| crystal | symmetry | case | theory | remark | result | lab value |
|---|---|---|---|---|---|---|
| cubic SrTiO3 | Pm-3m | -4.5% biaxial strain in the (111) plane | r²SCAN | - | volume 11.2 Å³/atom | unstrained SrTiO3 (Pm-3m): volume = 11.91 Å³/atom (diffraction) |
| Ga3AlP2As2 | Pmm2, #25 | - | GFN1-xTB (tight binding) | - | volume 22.7 Å³/atom | - |
| AgHgIn6 | P-6m2, #187 | -0.5% biaxial strain in the (0001) plane | GGA-PBEsol | - | volume 23.8 Å³/atom | - |
| RuCoAl2 | P4/mmm, #123 | P4/mmm order with 67% unlike pairs | MACE-MPA-0 (machine-learned potential) | - | volume 12.7 Å³/atom | - |
| LaCu2 | P6/mmm | - | GGA-PBEsol | - | density of states within about 0.2 eV of the Fermi level 0.620 states/eV per atom; mean Fermi velocity 5.309 10⁵ m/s | - |
| YScInN3 | P3m1 | -2% uniaxial strain along [0001] | GGA-PBEsol | without LO-TO splitting | top optical phonon 591 cm-1 | - |
| MgGa2GeN4 | I-4, #82 | +3% biaxial strain in the (110) plane, other dimensions held | GGA-PBEsol | - | mean distance to the nearest neighbour 1.950 Å; shortest distance from Mg to its first shell of neighbours 2.083 Å; longest distance from Mg to its first shell of neighbours 2.103 Å | - |
| RuPd | Pm-3m, #221 | - | r²SCAN | - | volume 14.4 Å³/atom | - |
| Mg3SnO | Pm-3m, #221 | - | GGA-PBEsol | - | energy of formation -1.12 eV/atom | - |
| ScTaFe4 | P63mc | - | GGA-PBE | - | density of states within about 0.4 eV of the Fermi level 0.923 states/eV per atom; spin polarisation near the Fermi level -4.51 %; largest spin moment on one atom 1.781 μB | ScTaFe4 (alloy, P63/mmc): ordered moment = 0.32 μB (for Fe, 1.5 K, neutron powder diffraction) |
| Al2PSb | R3m, #160 | on the lattice of Al2AsSb | HSE06+D3(BJ) | - | calculated smallest direct gap 0.819 eV | - |
| Al2TeSe | R3m | - | PBEsol+D3(BJ) | - | mean electron mass 0.34 m_e | - |
| ilmenite-type magnesium metagermanate | R-3, #148 | - | HSE06@PBE | - | calculated band gap 5.73 eV | MgGeO3 (Pbca): optical gap = 5.68 eV (polycrystal, 295 K, diffuse reflectance) |
| Zr2Ag | I4/mmm, #139 | - | GGA-PBE | - | density of states within about 0.2 eV of the Fermi level 0.629 states/eV per atom; mean Fermi velocity 4.060 10⁵ m/s | - |
| KRuSn2O6 | P4/mmm | - | GGA-PBEsol | - | net moment 0.50 μB/atom | - |
| AuScZn2 | Fm-3m, #225 | - | r²SCAN | - | volume 16.2 Å³/atom | - |
| Pb2HfTiO6 | Imm2 | - | PBEsol+U | - | mean electron mass 0.30 m_e | - |
| CdMnTi2O6 | R3, #146 | +1.5% biaxial strain in the (0001) plane | MACE-MPA-0 (machine-learned potential) | - | volume 12.0 Å³/atom | - |
| SiSn | Fmmm, #69 | - | GGA-PBE | - | volume 29.2 Å³/atom | - |
| NbTa3 | Cmmm | on the lattice of NbW3 | DFT-LDA | - | density of states within about 0.2 eV of the Fermi level 1.301 states/eV per atom; mean Fermi velocity 4.898 10⁵ m/s | - |
| ZrWMo2N4 | P2/m, #10 | +1% biaxial strain in the (010) plane | GGA-PBEsol | - | lattice constant a 5.025 Å; lattice constant b 2.874 Å; lattice constant c 5.800 Å; density 10.37 g/cm³; mean distance to the nearest neighbour 2.179 Å; shortest distance from N to its first shell of neighbours 2.145 Å | - |
| Pd3Nb2S8 | Pbam | -2.25% biaxial strain in the (001) plane | GGA-PBE | - | longest distance from Pd to its first shell of neighbours 2.502 Å; strain normal to the (001) plane 0.390 % | - |
| Mn2FeNi9 | Cmmm, #65 | +2% biaxial strain in the (001) plane | MACE-MPA-0 (machine-learned potential) | - | volume 11.5 Å³/atom | - |
| CTiO4 | R-3m, #166 | at 8 GPa | DFT-LDA | - | volume 14.6 Å³/atom | - |
| KGaSe2 | I-42d, #122 | +1.6% biaxial strain in the (001) plane | HSE06@PBE | - | calculated smallest direct gap 2.462 eV | - |
| PtGaAl | R-3m, #166 | on the lattice of AuGaAl | GGA-PBEsol | - | mean distance to the nearest neighbour 2.591 Å; mean distance from the Pt site to its 8 nearest neighbours 2.615 Å | - |
| Mg2Zn2TeSe3 | Fmm2, #42 | - | r²SCAN0 | - | calculated smallest direct gap 3.499 eV | - |
| BaPbSn2O6 | Amm2, #38 | - | PBEsol+U | - | hole mass (harmonic mean over directions) 1.530 m_e | - |
| Ga2PSb | P-4m2, #115 | - | GGA-PBEsol | - | volume 24.1 Å³/atom | - |
| AuCuFe2Sb2 | P-4m2, #115 | - | MACE-MPA-0 (machine-learned potential) | - | volume 17.0 Å³/atom | - |
| TiN (titanium nitride) | - | - | GGA-PBEsol | without LO-TO splitting | top optical phonon 536 cm-1 | - |
| GaAlSe3 | R3c, #161 | - | MACE-MPA-0 (machine-learned potential) | - | elastic constant C44 14.12 GPa; Poisson's ratio (Hill average) 0.352; longitudinal speed of sound in a polycrystal 4.204 km/s; transverse speed of sound in a polycrystal 2.010 km/s; elastic Debye temperature 241.7 K | - |